First-principles data

| compound | symmetry | method | calculated smallest same-k valence-to-conduction gap with SOC [eV] | observed |
|---|---|---|---|---|
| Rb2HgPdCl6 | I4/mmm | r2SCAN+rVV10 | 1.09 | - |
| PbSbO₂I | Cmcm, no. 63 | DFT-r2SCAN | 2.14 | PbSbO2I (alloy, I4/mmm): band gap = 2.48 eV (UV/Vis diffuse reflectance) |
| sodium lithium thorium sulfide (NaLiThS₃) | P2₁/m, no. 11 | DFT-r2SCAN | 2.78 | - |
| Sr₈Sb₅Br | I4̄, no. 82 | r2SCAN+rVV10 | 1.23 | - |
| niobium platinum germanide (Nb₄Pt₅Ge₅) | I4̄, no. 82 | DFT-r2SCAN | 1.15 | - |
| Tl4SbBr7 | C2/m | r2SCAN+rVV10 | 0.90 | - |
| rubidium bismuth bromide (Rb₃BiBr₆) | Pnma, no. 62 | r2SCAN+rVV10 | 2.65 | - |
| PbTiO3 | R-3 | DFT-r2SCAN | 2.70 | - |